Simulation summary

Q: What does G₀W₀@HSE06 give for rhombohedral NiMnF6 [R-3] (start: HSE06)?
A: The bandgap from single-shot GW on top of HSE06 is 5.06 eV, the smallest same-spin direct gap from G0W0 on top of HSE06 is 5.74 eV, the energy separation between spin-up and spin-down conduction band minima from one-shot GW on HSE06 is 0.64 eV and the valence band edge spin splitting (HSE06+G0W0) is 0.70 eV.

Task: estimate the DFT-r2SCAN result for orthorhombic Ca2ScFe2Si3 [Cmcm].
Answer: atomic volume 19 Å³ per atom

Task: estimate the DFT-HSE06 result for orthorhombic PdCl3 [Immm].
Answer: theoretical band gap Eg 0.2 eV

Q: What does DFT-HSE06 give for monoclinic CsCu2Sc3Te6 [C2/m]?
A: The theoretical Eg^dir is 1.04 eV.

Task: estimate the r²SCAN+rVV10 result for orthorhombic Ba2As [Pnma].
Answer: max. atomic moment 0.17 μ_B, volume magnetization μ0M 0.10 T, unsigned degree of spin polarisation at EF 48 % and energy change from FM to the most stable non-FM ordering 57 meV per magnetic atom

Q: What does DFT-HSE06 give for hexagonal LiBe(CO3)F [P63]?
A: The theoretical band gap Eg is 8.1 eV.

Q: What does DFT-PBE give for Be2PO2F5 [C2]?
A: The atomic volume is 26 Å³ per atom.

Experiment gives K2CO3 (P21/c) a volume of 15.66 Å³/atom (diffraction).
Task: estimate the r²SCAN0 result for β-K2CO3 [C2/c].
Answer: atomic volume 15 Å³ per atom

Q: What does DFT-r2SCAN give for monoclinic V5O11 [C2]?
A: The atomic volume is 13 Å³ per atom.

Q: What does r²SCAN+rVV10 give for Tm2Ti2O5Te2 [I4/mmm]?
A: The atomic volume is 18 Å³ per atom.

Q: What does DFT-PBE give for rhombohedral Ti3Zn2B5 [R-3m]?
A: The ρ_calc is 5.17 g/cc, the E_coh is 5.74 eV atom⁻¹ and the total DOS at the Fermi energy is 0.25 per eV per atom.

Task: estimate the DFT-r2SCAN result for orthorhombic Ti4Cu2Al3B10 [Cmmm] (no spin).
Answer: ρ_calc 4.70 g/cc, E_coh 5.94 eV atom⁻¹ and total DOS at the Fermi energy 0.162 per eV per atom

Task: estimate the DFT-r2SCAN result for hexagonal TiTe [P63/mmc].
Answer: bulk modulus K 59 GPa

Task: estimate the PBEsol+DMFT at 600 K, paramagnetic result for YPd2O4 [I41/a].
Answer: mass enhancement m*/m from DFT+DMFT 1.2, Sommerfeld parameter γ per f.u. in dynamical mean-field theory (DMFT) 3.1 mJ/(mol K²), largest instantaneous local magnetic moment along one axis from DMFT 1.03 μ_B, largest persistent on-site moment along one axis in the paramagnetic DMFT solution 0.1 μ_B and band gap of the paramagnetic state from DMFT 0.0 eV

Q: What does DFT-r2SCAN give for trigonal MnFeBe4 [P-3m1]?
A: The max. atomic moment is 2.93 μ_B, the volume magnetization μ0M is 0.00 T, the unsigned degree of spin polarisation at EF is 0.0 % and the energy change from FM to the most stable non-FM ordering is -115 meV per magnetic atom.

Q: What does DFT-r2SCAN give for cubic Mg8PdPb4 [Pm-3m]?
A: The atomic volume is 25 Å³ per atom.